Q: What does r2SCAN meta-GGA give for Y2Tc2O7 (Fd-3m) (remark: not an altermagnet)?
A: The spin polarisation of the current along its most favourable direction is 0.00 %, the maximum altermagnetic spin splitting is 0.00 eV and the avg. altermagnetic splitting ΔE_avg is 0.000 eV.

Q: What does r2SCAN meta-GGA give for LiInGe2 (lithium indium germanide) (P63/mmc)?
A: The average volume per atom is 21.7 Å³/atom.

Task: estimate the r2SCAN+rVV10 result for TlCu2Se2 (thallium copper selenide) (P-3m1).
Answer: formation energy per atom -0.28 eV per atom
Experimentally, TlCu2Se2 (phase not stated) has a formation enthalpy of -118.61 kJ/mol (298 K, EMF).

Task: estimate the r2SCAN meta-GGA result for a (11-1) slab of B12H9Mg (C2/m) (remark: may be polar).
Answer: surface energy γ 0.69 J/m2

Q: What does r2SCAN+rVV10 give for Se2Te (Ama2)?
A: The average volume per atom is 33.6 Å³/atom.

Task: estimate the r2SCAN+rVV10 result for FeCoRhSbAs4 (Cc).
Answer: formation energy per atom -0.30 eV per atom

Q: What does r2SCAN+rVV10 give for Co2GaTaS6 (cobalt gallium tantalum sulfide) (R3m) (remark: the magnetic order is undecided)?
A: The total magnetic moment per atom is 0.08 Bohr magnetons per atom.

Q: What does HSE06 hybrid DFT give for BaGe2 (P4332)?
A: The formation energy per atom is -0.53 eV per atom.

Task: estimate the r2SCAN meta-GGA result for Mg3InN3 (magnesium indium nitride) (R-3m).
Answer: total magnetic moment per atom 0.00 Bohr magnetons per atom

Task: estimate the r2SCAN meta-GGA result for Sr2TiO3 (strontium titanium oxide) (Immm).
Answer: formation energy per atom -2.93 eV per atom

Task: estimate the HSE06 hybrid DFT result for the Cs-Hg-Sn-Bi compound Cs3Hg2SnBi (P21/m).
Answer: calculated energy band gap 0.87 eV

Task: estimate the r2SCAN meta-GGA result for Ba3Sn3Bi4 (R3m).
Answer: average volume per atom 44.7 Å³/atom

Q: What does r2SCAN meta-GGA give for FePO4 (C2221)?
A: The average volume per atom is 15.5 Å³/atom.
As measured, FePO4 (P3121) has a volume of 13.62 Å³/atom (173 K, diffraction).

Q: What does r2SCAN meta-GGA give for GdAlO2 (gadolinium aluminum oxide) (P4/mmm)?
A: The ρ is 7.16 g/cc, the energy relative to competing phases is 149 meV atom⁻¹, the cohesive energy E_c is 6.27 eV per atom and the N(E_F) is 0.18 per eV per atom.

Task: estimate the HSE06, with r2SCAN's spin-orbit correction and a shift set by hand result for LiCu3Al4Te8 (lithium copper aluminum telluride) (P-4) (light: 520, lifetime: 1, gap: HSE06, bands: semilocal, shift: -0.05) (remark: with an input set by hand).
Answer: calculated band-gap energy (E_g) in the PV cell 2.16 eV

Task: estimate the r2SCAN+rVV10 result for AuNbSbTe4 (P21/c).
Answer: average volume per atom 28.9 Å³/atom

Q: What does r2SCAN+rVV10 give for Cu2MgSnS4 (copper magnesium tin sulfide) (I-42m)?
A: The ρ is 4.06 g/cc, the energy relative to competing phases is 29 meV atom⁻¹ and the cohesive energy E_c is 3.96 eV per atom.

Q: What does HSE06 hybrid DFT give for O2Si (C2)?
A: The calculated E_g (direct) is 7.71 eV.
In the lab, O2Si (P42/mnm) shows an optical gap of 8.75 eV (single crystal, 290 K, optical absorption threshold).

Task: estimate the r2SCAN+rVV10 result for CuGe2Sb2 (P3m1).
Answer: calculated energy band gap 0.00 eV

Q: What does r2SCAN+U give for a (10-1) slab of Mn5O12Si (C2/m)?
A: The IP is 7.42 eV.

Task: estimate the r2SCAN meta-GGA result for Eu3Dy2Si3 (P4/mbm) (remark: 4f moments left out; the magnetic order is undecided).
Answer: maximum local magnetic moment 6.86 μB, μ_0M_s 0.83 T, modulus of the electron spin polarization P(E_F) 36 % and energy change from FM to the most stable non-FM ordering -9 meV per magnetic atom

Task: estimate the r2SCAN+DMFT at 600 K with a fixed double counting result for Ge4Os4Ru4Ti3V (P-43m) (double counting: fixed, bands: r2scan, kelvin: 600).
Answer: magnetic-ion share of the DMFT DOS at the gap edge where that share is smaller (0 if gapless or if a wide band sets the gap) 0.00 %

Q: What does r2SCAN meta-GGA give for OsB (osmium boride) (P-6m2)?
A: The modulus of rigidity is 233 GPa and the elastic modulus is 579 GPa.

Task: estimate the r2SCAN meta-GGA result for MoRe7Fe4 (R3m).
Answer: B_0 266 GPa